DFT results

PET-OMAD-S (machine-learned potential) gives Zr3Ga3Al2 (Pmmm) a Voigt–Reuss–Hill shear modulus of 60.23 GPa, a Young's modulus E in the Hill approximation of 149.8 GPa, a Poisson's ratio ν$_{H}$ in the Hill approximation of 0.243, an aggregate compressional wave velocity V$_{P}$ of 5.315 km/s, an aggregate shear-wave velocity V$_{S}$ of 3.096 km/s and a Debye temperature Θ$_{D}$ from the average sound velocity of 392.1 K.

r2SCAN predicts that monoclinic hafnium palladium silicide (HfPd$_{3}$Si$_{4}$) (Pm, no. 6) (remark: doubtful: it includes the strain energy of another functional's geometry) has a formation energy of -0.38 eV per atom.

HSE12s gives orthorhombic AlGa$_{4}$P$_{2}$As$_{3}$ (Imm2, no. 44) (remark: doubtful) an optical extinction coefficient at a wavelength of 589 nm of 0.009.

r2SCAN+D3(BJ) gives C12H8AgN5O3 (C2) an average volume per atom of 10.7 Å3/atom. Experimentally, it has a volume of 11.46 Å³/atom (293 K, diffraction).

PET-OMAD-S (machine-learned potential) gives orthorhombic zinc gallium tin antimonide (ZnGaSnSb$_{3}$) (Imm2, no. 44) (remark: without LO-TO splitting) a highest optical phonon frequency at Γ of 207 cm⁻¹.

r2SCAN+rVV10 predicts that monoclinic NiPS$_{3}$ (C2/m, no. 12) (remark: doubtful) has an effective mass of electrons of 1.76 m_e.

MS0 predicts that monoclinic ZrTeS$_{4}$ (P2/m, no. 10) (remark: doubtful) has an effective mass of electrons of 0.29 m_e.

HSE06 gives tetragonal BaSe$_{2}$Te (P$\bar{4}$2$_{1}$m, no. 113) an average volume per atom of 30.0 Å3/atom.

r2SCAN gives K2H4SnS2O10 (P-1) a directionally averaged hole effective mass (harmonic mean) of 1.482 m_e.

PET-OMat-S (machine-learned potential) predicts that monoclinic HgCu$_{2}$GeS$_{2}$Te$_{2}$ (C2, no. 5) has a formation energy of -0.19 eV per atom.

HSE06 gives trigonal manganese aluminum silicide (Mn$_{2}$Al$_{2}$Si) (P$\bar{3}$m1, no. 164) (remark: doubtful) a formation energy of 0.03 eV per atom.

GFN1-xTB (tight binding) gives tetragonal Ag-Cu compound Ag$_{9}$Cu (P4/m, no. 83) (+3% biaxial strain in the (100) plane) an average volume per atom of 18.7 Å3/atom.

r2SCAN+D3(BJ) gives monoclinic C$_{20}$H$_{14}$N$_{2}$S$_{6}$ (P2$_{1}$/c, no. 14) a calculated E$_{g}$ (direct) of 0.994 eV.

GFN1-xTB (tight binding) predicts that rhombohedral Ga$_{4}$BP$_{5}$ (R3m, no. 160) has an average volume per atom of 20.5 Å3/atom.

PBEsol predicts that rhombohedral barium lanthanum tin oxide (BaLa$_{2}$SnO$_{6}$) (R$\bar{3}$, no. 148) has a min. optical phonon freq. at Γ (imag. as negative) of 79.41 cm⁻¹.

RS-DDH predicts that C7H8N4S (P21) (-2% biaxial strain in the (001) plane) has a calculated band gap of 4.84 eV.